Simulation summary

- Ga1 Mg2 N4 Sb1 (Pmn21): r2SCAN+rVV10 atomic volume 12.8 Å³/atom
- Hf2 P1 Se2 (R-3m): r2SCAN+D4 atomic volume 22.2 Å³/atom
- Au1 Ir7 N16 (P1): r²SCAN atomic volume 9.3 Å³/atom
- tetragonal Na3SbS4 (P-421c): r2SCAN+rVV10 atomic volume 22.7 Å³/atom; vs lab value: volume 23.39 Å³/atom (diffraction)